Calculated properties

NaAlAsH (P6_3mc, hexagonal) (-2% uniaxial strain parallel to [11-20]) was studied in PET-OMAD-S (machine-learned potential), where its volume per atom equals 18 A^3/atom. Within DFT (PBEsol), RbZn2AlS4 (I-42m) is found to have a volume per atom of 22 A^3/atom. TiMoSi (Fmmm, orthorhombic) was studied in r2SCAN+SOC, where its volume per atom equals 15 A^3/atom. Within r2SCAN meta-GGA, scheelite-type ScVO4 (I4_1/a, tetragonal) ((001) in-plane biaxial strain of +0.75%) is found to have a volume per atom of 10 A^3/atom. Experiment gives unstrained ScVO4 (I41/amd) a volume of 11.79 Å³/atom (296 K, diffraction). MoZrSnSe6 (R3, rhombohedral) was studied in BEEF-vdW, where its volume per atom equals 27 A^3/atom. K4ZnSb2 (R-3m, rhombohedral) ((10-10) in-plane biaxial strain of +2%) was studied in rev-vdW-DF2+U, where its volume per atom equals 43 A^3/atom. Within PET-MAD-S 1.6 (machine-learned potential), MgAg2SnSe4 (P-42m, tetragonal) (-3% uniaxial strain parallel to [001]) is found to have a volume per atom of 27 A^3/atom. Na2InScSeS3 (Pm, monoclinic) was studied in MACE-MPA-0 (machine-learned potential), where its volume per atom equals 22 A^3/atom. Within HSE06 hybrid DFT, Ta5Rh2 (I4/mmm, tetragonal) is found to have a volume per atom of 17 A^3/atom. IrNi2InB (P4/mmm, tetragonal) was studied in r2SCAN meta-GGA, where its volume per atom equals 13 A^3/atom. Within DFT-LDA, Sr2CdSi (Amm2, orthorhombic) is found to have a volume per atom of 30 A^3/atom. ZrZnAlIn (Pmmm, orthorhombic) was studied in r2SCAN meta-GGA, where its volume per atom equals 18 A^3/atom. RhNiZn2 (Fm-3m, cubic) was studied in DFT (PBEsol), where its volume per atom equals 12 A^3/atom. Within PET-MAD-S 1.6 (machine-learned potential), Hg7S5Te2 (R3m, rhombohedral) is found to have a volume per atom of 29 A^3/atom. Y3AlN (Pm-3m, cubic) ((111) in-plane biaxial strain of +1.6%) was studied in PET-OMAD-S (machine-learned potential), where its volume per atom equals 22 A^3/atom. Within SevenNet-l3i5 (machine-learned potential), Mg3Ir2Ag (P4/mmm, tetragonal) is found to have a volume per atom of 16 A^3/atom.